DFT results

Task: estimate the DFT-HSE06 result for Li2CdSiTe4 (I-42m).
Answer: computed band gap 2.1 eV

Task: estimate the DFT-HSE06 result for Sr2Al(CO3)F5 (P2_1/c).
Answer: computed band gap 7.5 eV

Task: estimate the DD-r2SCANH with spin-orbit coupling result for Y2(SO4)3 (R-3c).
Answer: computed band gap 10.5 eV

Q: What does DFT-r2SCAN give for SrAg4In8 (I4/mmm)?
A: The computed band gap is 0.0 eV.

Task: estimate the DFT-HSE06 result for LiBaSb (Pnma).
Answer: computed band gap 1.1 eV

Task: estimate the DFT-HSE06 result for BaPbCl2F2 (P4mm).
Answer: computed band gap 5.1 eV

Q: What does DD-r2SCANH with spin-orbit coupling give for Ag3AsSe3 (R3c)?
A: The computed band gap is 1.4 eV.

Q: What does DFT-HSE06 give for ZrTiInN (P-3m1)?
A: The computed band gap is 0.0 eV.

Task: estimate the r2SCAN+U+rVV10 result for Cu2VO5 (P2_1/c).
Answer: computed band gap 0.9 eV

Task: estimate the DFT-r2SCAN result for Y2TeS (R3m).
Answer: computed band gap 0.0 eV

Task: estimate the r2SCAN0 result for Ba24MnSi7O40 (I-4m2).
Answer: computed band gap 4.1 eV

Q: What does HSEsol give for CuNbO3 (R3c)?
A: The computed band gap is 2.0 eV.
Experiment gives CuNbO3 (C2/m) a band gap of 1.89 eV (powder, diffuse reflectance).

Q: What does HSEsol give for ScIn31Te32S16 (Cm)?
A: The computed band gap is 1.9 eV.

Q: What does DFT-HSE06 give for orthorhombic LaInO3 (Pnma)?
A: The computed band gap is 4.4 eV.

Q: What does DFT-r2SCAN give for Ca7Sc16RhSe32 (C2/m)?
A: The computed band gap is 0.5 eV.

Task: estimate the G0W0 with spin-orbit coupling result for Sn2O3 (R-3).
Answer: computed band gap 4.0 eV

Q: What does DFT-r2SCAN give for Pt6Cu5As (Immm)?
A: The computed band gap is 0.0 eV.

Task: estimate the DFT-HSE06 result for Sr2TeS (R-3m).
Answer: computed band gap 2.5 eV

Q: What does DFT-r2SCAN give for NiPd4 (I4/mmm)?
A: The computed band gap is 0.0 eV.

Q: What does an optimally tuned hybrid with spin-orbit coupling give for delafossite CuAlO2 (R-3m)?
A: The computed band gap is 4.0 eV.

Q: What does DFT-HSE06 give for Ca2GaGeN (P21/m)?
A: The computed band gap is 0.4 eV.

Task: estimate the DFT-HSE06 result for SrLaMnNbO6 (Pc).
Answer: computed band gap 3.5 eV

Q: What does HSE06+D3 give for RbSmGeSe4 (P2_12_12_1) (remark: 4f levels left out)?
A: The computed band gap is 2.5 eV.
As measured, it has a band gap of 2.2 eV.

Task: estimate the DFT-HSE06 result for IrSbTe (P213).
Answer: computed band gap 1.3 eV